Computed values

Within HSE06 hybrid DFT, AcGaO3 (space group R-3c) is found to have a theoretical bandgap energy of 4.90 eV.
Within HSE06 hybrid DFT, GeSi2C3 (space group Cmc2_1) is found to have a theoretical bandgap energy of 3.24 eV.
tetragonal zirconium oxysulfide was studied in evGW0, where its theoretical bandgap energy equals 1.92 eV.
Within r2SCAN meta-GGA, CaMnAs2 (space group Imm2) is found to have a theoretical bandgap energy of 0.00 eV.
Within GW (G₀W₀@r²SCAN), Na2PdTe2 (space group Cmc2_1) (start: r²SCAN) is found to have a theoretical bandgap energy of 1.30 eV.
Tl3InCl4 (space group R-3m) was studied in HSE06 hybrid DFT, where its theoretical bandgap energy equals 2.32 eV.
Ge5Te2 (space group P-4m2) was studied in r²SCAN+D4, where its theoretical bandgap energy equals 0.00 eV.
Within r²SCAN+rVV10, RbSb4O6Cl (space group P6/mmm) is found to have a theoretical bandgap energy of 3.17 eV.
Within evGW0, calcium cyanamide (space group R-3m) is found to have a theoretical bandgap energy of 5.99 eV.
Within HSE06 hybrid DFT, NaTe (space group Cmcm) is found to have a theoretical bandgap energy of 1.83 eV.
Within DD-r²SCANH with spin-orbit coupling, TlAlO2 (space group R32) is found to have a theoretical bandgap energy of 3.86 eV.
Within DD-r²SCANH with spin-orbit coupling, Rb2ZrBr6 (space group Fm-3m) is found to have a theoretical bandgap energy of 4.95 eV.
Within HSE06 hybrid DFT, Cs4(N3)3Br (space group Im-3) is found to have a theoretical bandgap energy of 5.03 eV.
cadmium selenocyanate (space group P2_1/c) was studied in HSE06 hybrid DFT, where its theoretical bandgap energy equals 3.70 eV.
Within r²SCAN+rVV10, VSeS3 (space group P-1) is found to have a theoretical bandgap energy of 1.11 eV.
K3Ga4Al5 (space group I-4m2) was studied in HSE06 hybrid DFT, where its theoretical bandgap energy equals 0.21 eV.
lead tellurite (space group P4_1) was studied in HSE06 hybrid DFT, where its theoretical bandgap energy equals 3.82 eV.
Within HSE06 hybrid DFT, W2O5Cl2 (space group C2/m) is found to have a theoretical bandgap energy of 2.56 eV.
RbIrAs (space group P4/nmm) was studied in r2SCAN meta-GGA, where its theoretical bandgap energy equals 0.00 eV.
Within HSE06 hybrid DFT, tritin tetroxide (space group P2_1/c) is found to have a theoretical bandgap energy of 2.69 eV. Measurements on Sn3O4 (P21/c) find a band gap of 2.61 eV (nanostructure, diffuse reflectance).
Within r²SCAN+rVV10, CsSrPSeS3 (space group Pnma) is found to have a theoretical bandgap energy of 2.73 eV.
Within DD-r²SCANH with spin-orbit coupling, AgBiHgI6 (space group R3) is found to have a theoretical bandgap energy of 2.07 eV.
CsHI2Cl2 (space group Cm) was studied in vdW-DF-cx, where its theoretical bandgap energy equals 1.57 eV.
Na3AlAs2 (space group Ibam) was studied in HSE06 hybrid DFT, where its theoretical bandgap energy equals 1.72 eV.